Measurements on NaNbO3 (Pbcm) find a band gap of 3.78 eV (295 K, spectroscopic ellipsometry). ilmenite-type sodium niobate was studied in PBEsol, where its computed energy gap equals 4.1 eV.

Within PBE, ScInN2 (scandium indium nitride) in P4/mmm (uniaxial [001] strain of -1.5%) is found to have a computed energy gap of 0.4 eV.

When GeTe (R3m) is measured, the optical gap is 0.8 eV (crystalline, approximate absorption edge, probably Burstein-shifted above the true gap). GeTe (germanium telluride) in Pnma was studied in LDA (remark: doubtful: the gap is so narrow that the bands may be crossed or inverted), where its computed energy gap equals 0.1 eV.

LuTlSeTe in R3m was studied in PBE, where its computed energy gap equals 0.9 eV.

MgSn2ZnO4 (magnesium tin zinc oxide) in P4/nmm (under 2 GPa pressure) was studied in PBE+D3(BJ), where its computed energy gap equals 1.3 eV.

Within GW (G0W0@PBE), ZnSiN2 (zinc silicon nitride) in P3m1 (-1.2% (0001) biaxial strain) is found to have a computed energy gap of 1.9 eV.

Within LDA, Na4Ag4Se2TeS in I4mm (remark: doubtful: the gap is so narrow that the bands may be crossed or inverted) is found to have a computed energy gap of 0.1 eV.

SnTiS2Se2 in P3m1 (ε_biax = +1% in the (0001) plane, all other strains zero) was studied in B3LYP (remark: doubtful: the step to a band edge, which was taken from another method's bands, may not hold here), where its computed energy gap equals 1.4 eV.